Calculated properties

We ran MACE-MPA-0 (machine-learned potential) on Ti4NbCo (space group No. 123) (remark: doubtful: it relaxed to a cell whose proportions differ from the given one's by over 8%; without LO-TO splitting) and found that its ω_max(Γ) is 262 cm-1. We ran PBEsol on W4AlC2As (space group No. 187) (remark: without LO-TO splitting) and found that its ω_max(Γ) is 641 cm-1. When Ti2TaAl5 (space group No. 47) is calculated with PET-OMAD-S (machine-learned potential) (remark: without LO-TO splitting), the ω_max(Γ) is 355 cm-1. When ordered Sr2LaAl0.5In0.5O (space group No. 139) is calculated with HISS (remark: without LO-TO splitting), the ω_max(Γ) is 350 cm-1. We ran N12 on ZnNi2Ga (space group No. 225) (remark: without LO-TO splitting) and found that its ω_max(Γ) is 228 cm-1. When Ba4MgSn (space group No. 123) is calculated with SevenNet-0 (machine-learned potential) (remark: without LO-TO splitting), the ω_max(Γ) is 150 cm-1. We ran PBEsol on CsSbBr6 (space group No. 148) (remark: without LO-TO splitting) and found that its ω_max(Γ) is 216 cm-1. When Sn2Se (space group No. 63) (pressure: 2 GPa) is calculated with LDA (remark: without LO-TO splitting), the ω_max(Γ) is 220 cm-1. We ran HSE06 on rutile SnO2 (space group P42/mnm) (+0.75% biaxial strain in the (100) plane) (remark: without LO-TO splitting) and found that its ω_max(Γ) is 770 cm-1. As measured, unstrained SnO2 (P42/mnm) has a highest zone-centre phonon of 781 cm⁻¹ (Raman). When YSc6AlN8 (space group No. 65) is calculated with r2SCAN (remark: without LO-TO splitting), the ω_max(Γ) is 656 cm-1. We ran r2SCAN on ordered Cs1.5K0.5Se (space group No. 115) (remark: without LO-TO splitting) and found that its ω_max(Γ) is 107 cm-1. When CoAg3C6P6 (space group No. 162) is calculated with PET-OMat-S (machine-learned potential) (remark: doubtful: it relaxed to a cell whose proportions differ from the given one's by over 8%; without LO-TO splitting), the ω_max(Γ) is 1276 cm-1. When BaMgCu2P2 (space group No. 164) is calculated with PET-OMat-S (machine-learned potential) (remark: without LO-TO splitting), the ω_max(Γ) is 257 cm-1. We ran PBEsol on Sc2HfN2 (space group No. 166) (remark: without LO-TO splitting) and found that its ω_max(Γ) is 524 cm-1. When In4Al2AsPSb4 (space group No. 5) (pressure: 1 GPa) is calculated with r2SCAN (remark: without LO-TO splitting), the ω_max(Γ) is 348 cm-1. We ran PET-OMAD-S (machine-learned potential) on ordered In0.6Ga0.4As0.8Sb0.2 (space group No. 160) (pressure: 4.5 GPa) (remark: without LO-TO splitting) and found that its ω_max(Γ) is 272 cm-1.